compound  symmetry  case  functional  remark  calculated band gap [eV]  expt.
Ba1 O5 Ti2  Pnma  uniaxial strain ε = -0.8% along [010]  hybrid DFT (HSE06)  -  4.49  Ba1 O5 Ti2 (C2): optical gap = 3.4 eV (roughly, at an unstated temperature, from the optical absorption edge, on a single crystal)
C$_{6}$H$_{14}$Cl$_{4}$CoP$_{2}$  P2$_{1}$/c  -  HSE06+D3  -  4.70  -
Ga1 Li2 Rh1  F$\bar{4}$3m  (001) plane strained biaxially by +2.4%  rev-vdW-DF2  -  0.00  -
beta-SnS  Cmcm  +1% biaxial strain in the (001) plane  HSE12s  -  0.62  unstrained SnS (orthorhombic, Pnma): band gap = 1.1 eV (approximate)
B2 Ge1 Nb4 Se1  P$\bar{6}$m2  fixed Nb$_{4}$B$_{2}$SnSe cell  LAK  -  0.00  -
Al4 As1 In2 P1 Sb4  Cm  strained +3.38% in shear between [001] and [010]  r2SCAN0  -  1.01  -
Ge1 Ni3 Pd3 Si5  P4mm  uniaxial strain ε = -2.4% along [110]  HSE12s  -  0.00  -
Bi1 Sc5 Se4  Immm  (001) plane strained biaxially by +1%  hybrid DFT (HSE06)  -  0.00  -
Bi2 Cs1 Mg4 Sb1  P4/mmm  -  CAM-B3LYP  -  3.79  -
Na4 Sb2 Zn1  R$\bar{3}$m  -  HSE12  -  1.51  -
Sn2 Y1 Zn1  P4/nmm  under uniaxial strain of +3.6% in the [100] direction, other dimensions fixed  DFT (PBEsol)  -  0.00  -
C1 Nb2  P$\bar{3}$m1  (10$\bar{1}$0) plane strained biaxially by +2.25%  DFT-LDA  -  0.00  unstrained NbC0.5 (alloy, orthorhombic): band gap = 0 eV (a metal, no gap)
Ni1 Pt4 Ru1 Si4  Amm2  -  r2SCAN+SOC  -  0.00  -
Se2 Ta1  R$\bar{3}$m  uniaxial strain ε = +2.4% along [1$\bar{1}$00]  DFT-LDA  -  0.00  unstrained Se2 Ta1 (P63/mmc): band gap = 0 eV (a metal, no gap)
Al1 Sn1  P$\bar{6}$m2  fixed InSn cell  DFT (r2SCAN)  -  0.00  -
Co5 Nb1 Pt1 Ti1  Pmm2  -  hybrid DFT (HSE06)  -  0.00  -
Ag1 Ba1 Se3 Y1  Cmcm  -  DFT (r2SCAN)  -  1.68  -
Ge1 Ni9 Pt2  P4/mmm  -  DFT (r2SCAN)  -  0.00  -
ScPtAgAl  F-43m  -  DFT (r2SCAN)  -  0.00  -
C4 O2 Se4  P2$_{1}$/c  at a pressure of 1.5 GPa  DD-RSH-CAM+SOC  -  4.12  -
C$_{8}$H$_{18}$N$_{2}$O$_{4}$  C2/m  at a pressure of 4 GPa  optB86b-vdW  -  4.63  -
As1 Ru1 Ti1  P$\bar{6}$2m  -  PBEsol+DMFT  -  0.00  -
I2 Yb1  Pnnm  -  hybrid DFT (HSE06)  4f levels left out  4.65  -
Y3GaAl3P7  R3m  on the lattice of In3GaAl3P7  hybrid DFT (HSE06)  -  1.79  -